Calculated properties

We ran DFT-r2SCAN on CoNiBeSi (P4/nmm) and found that its formation energy from the elements is -0.51 eV/atom.
We ran r²SCAN+rVV10 on PdS2 (palladium disulfide) (Pbca) and found that its G is 24 GPa and its Young's modulus is 61 GPa.
We ran DFT-r2SCAN on Co3B (tricobalt boride) (I4/mcm) and found that its formation energy from the elements is -0.07 eV/atom.
When Ag1 Cs1 Po3 Th1 (P21/m) is calculated with r²SCAN+rVV10, the mass density is 7.48 g/cm^3, the E_compound − E_competing phases is 31 meV/atom and the cohesive energy per atom is 3.85 eV/atom.
We ran a search for hops corrected in HSE06 (with a learned potential, which alone relaxed some or all structures) on pyrochlore-type Pm2Zr2O7 (ion: Cu, by: interstitial, directions: 1) and found that its HSE06 diffusion barrier for interstitial copper along the most favourable path is 1.48 eV.
We ran r²SCAN+rVV10 on pseudowollastonite-type SrGeO3 (C2/c) and found that its bulk modulus is 74 GPa. In experiments on SrGeO3 (Pm-3m), the bulk modulus is 203 GPa (powder, synchrotron X-ray diffraction at 22-55 GPa).
We ran DFT-r2SCAN on Ca2 O10 Pb1 Si2 Sn1 (P-1) and found that its mean atomic volume is 12.6 Å³ per atom.
We ran DFT-r2SCAN on a neutral O vacancy in Al3 Cu1 La4 O12 (R-3c) and found that its vacancy-induced change in total magnetic moment is -2 μ_B.